{"formula": "MoS2Se2W", "sg": "No. 187", "xc": "PBE+D3(BJ)", "lowest optical-branch frequency at the BZ center (negative for an imaginary mode) [cm^-1]": 32.84}
{"formula": "Al2O6PbSn", "sg": "No. 225", "xc": "PET-OMat-S (machine-learned potential)", "volume [Å^3/atom]": 10.9}
{"formula": "ReW3", "sg": "No. 71", "case": "under uniaxial strain of +1.6% in the [010] direction", "xc": "DFT-PBEsol", "calculated energy gap [eV]": 0.00, "lab value": "unstrained ReW3 (A15, Pm-3n): band gap = 0 eV (a metal, no gap)"}
{"formula": "ice VIII (water)", "xc": "revPBE+D3", "calculated smallest valence-to-conduction band gap at the same k-point [eV]": 6.027, "lab value": "H2O (ice, P63/mmc): optical gap = 7.4 eV (ultraviolet absorption edge)"}
{"formula": "AsKNa2O4", "sg": "No. 121", "case": "lattice fixed to that of KAg2AsO4", "xc": "DFT-PBEsol", "average nearest-neighbor distance ⟨d_NN⟩ [angstrom]": 2.009, "mean bond length between the Na site and its 4 nearest neighbours [angstrom]": 2.318}
{"formula": "Se3TeW2", "sg": "No. 164", "case": "ordering with P-3m1 symmetry, 5% of pairs unlike", "xc": "PBE+D3(BJ)", "enthalpy of formation [eV/atom]": -0.42}
{"formula": "Pb3BrI5", "sg": "P3m1", "xc": "rVV10", "D_calc [g/cc]": 5.905, "average nearest-neighbor distance ⟨d_NN⟩ [angstrom]": 3.236, "cell length a [angstrom]": 4.585, "lattice parameter c [angstrom]": 20.64, "mean bond length between the Pb site and its 6 nearest neighbours [angstrom]": 3.247}
{"formula": "Ag2BaS4Sn", "sg": "No. 23", "case": "under +6.75% shear between [100] and [010]", "xc": "GLLB-SC", "average electron effective mass [m_e]": 0.35}
{"formula": "N2NbZr", "sg": "No. 123", "case": "(001)-plane biaxial strain: +1.2%", "xc": "DFT-PBE", "remark": "without LO-TO splitting", "highest-frequency Γ mode without LO–TO splitting [cm^-1]": 504}
{"formula": "AgCsP2S6", "sg": "No. 44", "xc": "DFT-PBEsol", "remark": "doubtful", "average electron effective mass [m_e]": 1.01}
{"formula": "GeMgO6Sn4", "sg": "No. 99", "xc": "rev-vdW-DF2", "average electron effective mass [m_e]": 0.37}
{"formula": "Mo3Re", "sg": "No. 123", "xc": "LDA (VWN)", "DOS near E_F (about ±0.2 eV) [states/eV per atom]": 0.852, "average band velocity magnitude at E_F [10⁵ m/s]": 5.257}
{"formula": "C5Si4Sn", "sg": "No. 119", "xc": "PET-OMat-S (machine-learned potential)", "remark": "without LO-TO splitting", "highest-frequency Γ mode without LO–TO splitting [cm^-1]": 858}
{"formula": "hafnium diselenide", "sg": "No. 137", "xc": "r²SCAN+rVV10", "calculated energy gap [eV]": 0.36, "lab value": "HfSe2 (phase not stated): band gap = 1.13 eV (single crystal, 298 K, indirect, E perpendicular to c, optical transmission)"}
{"formula": "GePt4Si3", "sg": "No. 6", "xc": "SevenNet-l3i5 (machine-learned potential)", "remark": "without LO-TO splitting", "highest-frequency Γ mode without LO–TO splitting [cm^-1]": 376}
{"formula": "BiBr3", "sg": "P63/m", "xc": "PBE+D3(BJ)", "remark": "doubtful: it relaxed to a cell whose proportions differ from the given one's by over 8%", "volume [Å^3/atom]": 32.2, "lab value": "BiBr3 (C2/m): volume = 36.37 Å³/atom (diffraction)"}
{"formula": "lithium manganese arsenate", "sg": "No. 82", "xc": "DFT-PBE", "enthalpy of formation [eV/atom]": -1.57}
{"formula": "B2CoFe", "sg": "No. 26", "xc": "MACE-MPA-0 (machine-learned potential)", "enthalpy of formation [eV/atom]": -0.37}
{"formula": "CaMg2Sb2", "sg": "No. 164", "case": "(10-10)-plane biaxial strain: -1.2%", "xc": "DFT (LDA)", "elastic strain energy [meV per atom]": 2.218, "half-trace of the in-plane stress tensor (compression negative) [GPa]": -1.124}
{"formula": "HfTi2ZrO8", "sg": "Pmm2", "xc": "DFT-PBEsol", "volume [Å^3/atom]": 12.7}
{"formula": "As2CoMn2Ni", "sg": "No. 160", "case": "at 6 GPa", "xc": "DFT-PBEsol", "volume [Å^3/atom]": 13.3}
{"formula": "In4AlBN6", "sg": "P3m1", "case": "at 12 GPa", "xc": "CHGNet 0.3.0 (machine-learned potential)", "volume [Å^3/atom]": 12.6}
{"formula": "CsPbI3", "sg": "Pm-3m", "xc": "DFT (LDA)", "enthalpy of formation [eV/atom]": -1.29, "lab value": "CsPbI3 (Pnma): formation enthalpy = -538.9 kJ/mol, or -1.117 eV/atom (solution calorimetry in DMSO)"}
{"formula": "VSe", "sg": "Fm-3m", "xc": "DFT (LDA)", "remark": "not the ground state", "single-crystal elastic constant C44 [GPa]": -2.03}